Simulation summary

Formula	Symmetry	Case	Functional	Result	measured
Li2MgPb	P63/mmc	-2.4% biaxial strain in the (10-10) plane	SevenNet-0 (machine-learned potential)	mean atomic volume 21.8 Å³/atom	unstrained Li2MgPb (Fm-3m): volume 19.49 Å³/atom (diffraction)
Cd₄Cu₄AsP₃	P4̄3m, no. 215	lattice parameters set to Cu₄Zn₄AsP₃ values	DFT (PBEsol)	electronic DOS in a window of about ±0.4 eV centered on the Fermi energy 0.065 states/eV per atom	-
TiNb₄CN₄	R3m, no. 160	at 7.5 GPa	rev-vdW-DF2	calculated E_gap 0.00 eV	-
Ga₃NPAs	P3m1, no. 156	-	DFT (PBE)	mean atomic volume 18.7 Å³/atom	-